Simulation summary

Ga2AlAs2Sb [Pmn21] by PBEsol => V/N 24.8 A^3/atom
bronze-phase titanium dioxide by SevenNet-0+D3(BJ) (machine-learned potential) => V/N 12.0 A^3/atom [measured: TiO2 (P42/mnm): volume 10.41 Å³/atom (diffraction)]
CGeSi$_{2}$ [No. 31] by r2SCAN => V/N 15.5 A^3/atom
MgZnO$_{2}$ (magnesium zinc oxide) [No. 65] by SevenNet-l3i5 (machine-learned potential) => V/N 12.9 A^3/atom